{"formula": "MgZnO2", "sg": "Cm, monoclinic", "xc": "vdW-DF-cx", "remark": "doubtful: it includes the strain energy of another functional's geometry", "formation energy from the elements [eV atom⁻¹]": -2.17}
{"formula": "Ga5AlP6", "sg": "Pm, monoclinic", "case": "-3% biaxial strain in the (001) plane", "xc": "PET-OMat-S (machine-learned potential)", "volume [Å³ per atom]": 19.9}
{"formula": "Fe2CoAu", "sg": "P4/mmm, tetragonal", "case": "-1.5% biaxial strain in the (110) plane", "xc": "PBE", "length of lattice vector a [angstrom]": 3.076, "crystallographic density Dx [g/cm³]": 11.66, "shortest Au–neighbor distance in the first coordination shell [angstrom]": 2.666, "longest Au bond length in the first coordination shell [angstrom]": 3.076, "perpendicular strain ε⊥ along the (110) normal [%]": 1.100}
{"formula": "LiPb2O6I", "sg": "Fm-3m, cubic", "xc": "r²SCAN", "electron band mass [m_e]": 0.85}
{"formula": "sarcopside-type Ni3P2O8", "sg": "P2_1/c, monoclinic", "xc": "PET-OMat-S (machine-learned potential)", "volume [Å³ per atom]": 11.0, "experiment": "volume = 10.65 Å³/atom (diffraction)"}
{"formula": "PtPd2CoSi4", "sg": "Pm, monoclinic", "xc": "SevenNet-l3i5 (machine-learned potential)", "volume [Å³ per atom]": 14.3}
{"formula": "Ba2SrHf3O9", "sg": "Cmmm", "case": "on the lattice of Ba2SrTi3O9", "xc": "HSEsol", "calculated energy band gap [eV]": 5.34}
{"formula": "cesium lead iodide", "sg": "Pm-3m, cubic", "xc": "PBEsol", "volume [Å³ per atom]": 48.6, "experiment": "CsPbI3 (Pnma): volume = 44.39 Å³/atom (293 K, diffraction)"}
{"formula": "Heusler MnNi2Ge", "sg": "Fm-3m", "xc": "PBE", "magnetization M [μB per atom]": 0.95}
{"formula": "In2Ag3Bi2", "sg": "C2/m, monoclinic", "xc": "r²SCAN", "remark": "doubtful: it includes the strain energy of another functional's geometry", "formation energy from the elements [eV atom⁻¹]": 0.12}
{"formula": "NaLiTe2", "sg": "P6_3/mmc, hexagonal", "case": "at 1.5 GPa", "xc": "optB88-vdW", "volume [Å³ per atom]": 28.0}
{"formula": "CdPbSeTe", "sg": "P3m1, trigonal", "xc": "PET-OMat-S (machine-learned potential)", "volume [Å³ per atom]": 37.7}
{"formula": "Mo4Se5S3", "sg": "Cm, monoclinic", "xc": "r²SCAN+D3(BJ)", "formation energy from the elements [eV atom⁻¹]": -0.86}
{"formula": "SnGe9", "sg": "R3m, rhombohedral", "case": "-1.2% uniaxial strain along [1-100]", "xc": "PBEsol", "remark": "doubtful: the k-mesh, or the interpolation on it, may be too coarse", "N(E) within ~0.2 eV of EF [states/eV per atom]": 0.046}
{"formula": "Mg5Ge3O8", "sg": "Cm, monoclinic", "case": "at 1 GPa", "xc": "rev-vdW-DF2", "crystallographic density Dx [g/cm³]": 4.280, "mean distance to the closest neighbouring atom [angstrom]": 1.982, "Mg-site bond length averaged over the 4 nearest neighbours [angstrom]": 2.102}
{"formula": "CuZn2O3", "sg": "P3m1", "xc": "r²SCAN", "N(E) within ~0.2 eV of EF [states/eV per atom]": 0.465}